First-principles data

HSE06+BSE predicts that GeHfO$_{3}$ [#99] has a spectral reflectance at 589 nm of 18.58 % and a real part of the complex refractive index at 589 nm of 2.515.
SevenNet-0 (machine-learned potential) gives Sc4Ru2NiGa [R-3m] a bulk modulus B$_{0}$ of 123 GPa.
PBEsol gives MgGa2Se2S2 [C2] a m$_{e}$* of 0.17 m_e.
HSE06 predicts that Co$_{2}$Ag$_{2}$Sn$_{3}$ [#38] has a computed band gap of 0.00 eV.
rev-vdW-DF2 predicts that bismuthinite (Bi$_{2}$S$_{3}$) (pressure: 4 GPa) has an atomic volume of 23.1 Å^3/atom. Measurements on Bi2S3 (Pnma) at ambient pressure find a volume of 25.11 Å³/atom (diffraction).
vdW-DF2 predicts that Ba$_{2}$RuZnO$_{6}$ [#225] (remark: not the ground state) has a D(E) averaged from about 0.2 eV below to about 0.2 eV above E$_{F}$ of 0.512 states/eV per atom, an electron spin polarization in an energy window around E$_{F}$ of 94.34 % and a largest single-site spin moment (m$_{max}$) of 1.167 Bohr magnetons.
r2SCAN gives Y3SiN [Cmcm] an atomic volume of 21.0 Å^3/atom.
SevenNet-0 (machine-learned potential) gives K$_{2}$SrPbSi$_{2}$O$_{7}$ [#143] a formation energy per atom of -2.37 eV atom⁻¹.
r2SCAN predicts that Y$_{6}$ScInN$_{8}$ [#10] has a unit cell dimension a of 5.928 Å, a unit-cell edge length b of 3.415 Å, a length of lattice vector c of 11.24 Å, a crystal density of 5.965 g/cm³, a mean nearest-neighbour distance of 2.391 Å and an interaxial angle β in the conventional cell of 99.86 °.
optPBE-vdW gives FeGe$_{2}$F$_{6}$ [#2] (-3% (001) biaxial strain) a magnetic moment per atom of 0.44 μB per atom.
HSE06+D3 gives Ti$_{2}$Br$_{3}$ClI$_{2}$ [#6] a computed band gap of 1.59 eV.
PBEsol predicts that CoAg$_{4}$Ni$_{3}$ [#6] (remark: doubtful) has a crystal density of 10.14 g/cm³, a mean nearest-neighbour distance of 2.519 Å, a unit cell dimension a of 5.530 Å, a unit-cell edge length b of 2.705 Å, a length of lattice vector c of 7.296 Å and an interaxial angle β in the conventional cell of 90.69 °.
r2SCAN predicts that Li$_{2}$CsICl$_{2}$ [#121] has a formation energy per atom of -1.94 eV atom⁻¹.
SCAN gives TiNbGe$_{2}$Si$_{2}$ [#5] a computed band gap of 0.00 eV.
B3PW91 gives SiSn [#186] (+1% (0001) biaxial strain) a computed lowest direct band-gap energy E$_{dir}$ of 1.031 eV.
BLYP predicts that TaIrCo$_{4}$ [#216] (remark: doubtful: it includes the strain energy of another functional's geometry) has a formation energy per atom of -0.15 eV atom⁻¹.